crystal  symmetry  case  theory  result  observed
rhombohedral GeSb3  No. 166  -  r2SCAN meta-GGA  a 8.311 Å; unit cell dimension c 11.61 Å; crystal density 6.282 g/cm3; mean nearest-neighbour distance 2.745 Å  -
tetragonal HfBa2Se4  No. 139  under biaxial strain of +1.5% in the (001) plane  HSE06 hybrid DFT  a 5.244 Å; unit cell dimension c 16.23 Å; crystal density 5.723 g/cm3; mean nearest-neighbour distance 2.792 Å; minimum first-shell distance around Se 2.622 Å; largest Se–ligand distance in the first coordination shell 2.663 Å  -
tetragonal Ge2C  No. 119  -  r2SCAN meta-GGA  a 3.479 Å; unit cell dimension c 14.93 Å; crystal density 5.782 g/cm3; mean nearest-neighbour distance 2.097 Å  -
BaNi2P2  I4/mmm  -  GGA-PBEsol  a 3.859 Å; unit cell dimension c 11.85 Å; crystal density 5.957 g/cm3; mean nearest-neighbour distance 2.439 Å; minimum first-shell distance around Ni 2.223 Å; largest Ni–ligand distance in the first coordination shell 2.223 Å  a = 3.947, c = 11.82 Å
tetragonal ordered Cd0.2Zn0.8O  No. 119  -  GGA-PBEsol  a 3.269 Å; unit cell dimension c 23.44 Å; crystal density 6.018 g/cm3; mean nearest-neighbour distance 1.993 Å  -
cubic AlZnIrTi  No. 216  -2% strain applied along the [111] axis  r2SCAN meta-GGA  a 6.098 Å; crystal density 9.742 g/cm3; mean nearest-neighbour distance 2.588 Å; minimum first-shell distance around Al 2.584 Å; largest Al–ligand distance in the first coordination shell 2.659 Å; avg. transverse strain εT 0.462 %  -
Hf2Ni2AlSb  I-42d  -  HSE06 hybrid DFT  a 5.980 Å; unit cell dimension c 11.97 Å; crystal density 9.673 g/cm3; mean nearest-neighbour distance 2.555 Å; average distance from Al to its 4 nearest neighbors 2.583 Å  -
LiSr2CuO4  P4/mmm  -  HSE06 hybrid DFT  a 5.531 Å; unit cell dimension c 3.419 Å; crystal density 4.918 g/cm3; mean nearest-neighbour distance 2.063 Å; average distance from Sr to its 8 nearest neighbors 2.599 Å  -
TaAs  P-6m2  -  r2SCAN meta-GGA  a 3.412 Å; unit cell dimension c 3.453 Å; crystal density 12.21 g/cm3; mean nearest-neighbour distance 2.619 Å  -
tetragonal Ni3Co  No. 139  -  r2SCAN meta-GGA  a 3.467 Å; unit cell dimension c 7.020 Å; crystal density 9.252 g/cm3; mean nearest-neighbour distance 2.451 Å  -
monoclinic InAlGaB2N5  No. 8  under biaxial strain of -1.6% in the (001) plane  r2SCAN meta-GGA  a 15.24 Å; unit-cell parameter b 2.900 Å; unit cell dimension c 4.346 Å; crystal density 5.450 g/cm3; mean nearest-neighbour distance 1.701 Å; minimum first-shell distance around Al 1.861 Å  -
Mg4SSe2Te  P-4m2  +1.6% uniaxial strain along [110]  r2SCAN meta-GGA  a 4.294 Å; unit cell dimension c 11.75 Å; crystal density 3.179 g/cm3; mean nearest-neighbour distance 2.572 Å; minimum first-shell distance around Se 2.582 Å; largest Se–ligand distance in the first coordination shell 2.592 Å  -
orthorhombic PtSi  Pnma  -1% uniaxial strain along [001]  r2SCAN meta-GGA  a 5.633 Å; unit-cell parameter b 3.628 Å; unit cell dimension c 5.884 Å; crystal density 12.33 g/cm3; mean nearest-neighbour distance 2.414 Å; minimum first-shell distance around Si 2.414 Å  PtSi (Pnma): a = 5.577 Å (diffraction, on the paper's own axes); unstrained PtSi (MnP type, Pnma): density = 12.394 g/cm³ (X-ray density)
tetragonal ZnCuAgSiSe4  No. 82  -  HSE06 hybrid DFT  a 5.602 Å; unit cell dimension c 11.70 Å; crystal density 5.255 g/cm3; mean nearest-neighbour distance 2.383 Å; minimum first-shell distance around Si 2.299 Å; largest Si–ligand distance in the first coordination shell 2.299 Å  -
tetragonal ordered Sc0.75In0.25N  No. 139  -2% strain applied along the [001] axis  r2SCAN meta-GGA  a 4.572 Å; unit cell dimension c 8.941 Å; crystal density 5.433 g/cm3; mean nearest-neighbour distance 2.216 Å; minimum first-shell distance around Sc 2.168 Å; largest Sc–ligand distance in the first coordination shell 2.287 Å  -
AuMgBi  F-43m  at 3 GPa  r2SCAN meta-GGA  a 6.559 Å; crystal density 10.13 g/cm3; mean nearest-neighbour distance 2.840 Å; average Au-site bond length (8 nearest neighbors) 2.840 Å  -
tetragonal Ga3Rh2Ir  No. 123  -  r2SCAN meta-GGA  a 3.008 Å; unit cell dimension c 9.044 Å; crystal density 12.32 g/cm3; mean nearest-neighbour distance 2.602 Å  -
monoclinic niobium pentoxide (Nb2O5)  No. 12  -  r2SCAN meta-GGA  a 8.340 Å; unit-cell parameter b 6.783 Å; crystal density 3.631 g/cm3; mean nearest-neighbour distance 1.852 Å; lattice angle β of the conventional cell 128.4 deg; minimum first-shell distance around Nb 1.814 Å  Nb2O5 (phase not stated): density = 4.55 g/cm³
monoclinic RuTa5  No. 12  -3% strain applied along the [010] axis  r2SCAN meta-GGA  a 10.44 Å; unit-cell parameter b 3.146 Å; unit cell dimension c 6.570 Å; crystal density 16.38 g/cm3; mean nearest-neighbour distance 2.769 Å; minimum first-shell distance around Ta 2.760 Å  -
orthorhombic Zn3SSeTe  No. 44  -  HSE06 hybrid DFT  a 4.081 Å; unit-cell parameter b 4.083 Å; unit cell dimension c 17.19 Å; crystal density 5.041 g/cm3; mean nearest-neighbour distance 2.461 Å; average distance from Zn to its 4 nearest neighbors 2.497 Å  -
orthorhombic ordered Al0.8Ga0.2N  No. 71  under biaxial strain of -1.2% in the (001) plane  r2SCAN meta-GGA  a 2.847 Å; unit-cell parameter b 4.027 Å; unit cell dimension c 14.48 Å; crystal density 4.955 g/cm3; mean nearest-neighbour distance 2.008 Å; minimum first-shell distance around Ga 2.013 Å  -
orthorhombic MoNb3CN2  No. 71  -  r2SCAN meta-GGA  a 4.382 Å; unit-cell parameter b 4.401 Å; unit cell dimension c 8.559 Å; crystal density 8.344 g/cm3; mean nearest-neighbour distance 2.142 Å  -
orthorhombic TiZrHf2O8  No. 35  under biaxial strain of +1.2% in the (001) plane  r2SCAN meta-GGA  a 6.835 Å; unit-cell parameter b 6.857 Å; unit cell dimension c 6.290 Å; crystal density 7.030 g/cm3; mean nearest-neighbour distance 2.029 Å; minimum first-shell distance around Hf 2.075 Å  -
NiB  Cmcm  -  r2SCAN meta-GGA  a 2.918 Å; unit-cell parameter b 7.307 Å; unit cell dimension c 2.963 Å; crystal density 7.307 g/cm3; mean nearest-neighbour distance 1.934 Å; shortest interatomic distance involving Ni 2.084 Å  a = 2.925, b = 7.396, c = 2.966 Å (diffraction, on the paper's own axes), density = 7.13 g/cm³ (CrB type)